DFT results

NiTi in P21/m
functional: HSE06
remark: without LO-TO splitting
top zone-centre optical mode: 260 cm⁻¹

In2GaP2As in I-4m2
functional: r2SCAN
remark: without LO-TO splitting
top zone-centre optical mode: 335 cm⁻¹

InHgBi2As2 in Pm
functional: PBEsol
remark: without LO-TO splitting
top zone-centre optical mode: 151 cm⁻¹

YGa in Cmcm
functional: MACE-MPA-0 (machine-learned potential)
remark: without LO-TO splitting
top zone-centre optical mode: 172 cm⁻¹

Sn2Si3C4Ge in R3m, P = 1.5 GPa
functional: PET-OMAD-S (machine-learned potential)
remark: without LO-TO splitting
top zone-centre optical mode: 820 cm⁻¹

Mg3AsCl3 in Pm-3m
functional: r2SCAN
remark: without LO-TO splitting
top zone-centre optical mode: 301 cm⁻¹

CuAu-ordered copper gallium sulfide in P-4m2
functional: LDA
remark: without LO-TO splitting
top zone-centre optical mode: 348 cm⁻¹
experimental value: CuGaS2 (chalcopyrite, I-42d): highest zone-centre phonon = 372 cm⁻¹ (Raman spectroscopy)

Heusler YAu2In in Fm-3m
functional: PET-OMat-S (machine-learned potential)
remark: without LO-TO splitting
top zone-centre optical mode: 136 cm⁻¹

Al4As3Sb in Pmm2, P = 1.5 GPa
functional: PBEsol
remark: without LO-TO splitting
top zone-centre optical mode: 378 cm⁻¹

NiSnTe2 in R-3m
functional: MACE-MPA-0 (machine-learned potential)
remark: without LO-TO splitting
top zone-centre optical mode: 139 cm⁻¹

NaAlI4 in I-4
functional: PET-OMat-S (machine-learned potential)
remark: without LO-TO splitting
top zone-centre optical mode: 324 cm⁻¹

Cs2CuPbF6 in Fm-3m
functional: PBEsol
remark: without LO-TO splitting
top zone-centre optical mode: 400 cm⁻¹

TaAgPtZn in I-4m2
functional: HSE06
remark: doubtful: it relaxed to a cell whose proportions differ from the given one's by over 8%; without LO-TO splitting
top zone-centre optical mode: 161 cm⁻¹

In2Al2N3As in Cmm2, same cell size and shape as Ga2Al2N3As
functional: MACE-MPA-0 (machine-learned potential)
remark: without LO-TO splitting
top zone-centre optical mode: 709 cm⁻¹

Pd3Sn in Pmmn, same cell size and shape as Cu3Sn
functional: PBEsol
remark: without LO-TO splitting
top zone-centre optical mode: 304 cm⁻¹

SnSeS in P2/m
functional: rVV10
remark: without LO-TO splitting
top zone-centre optical mode: 281 cm⁻¹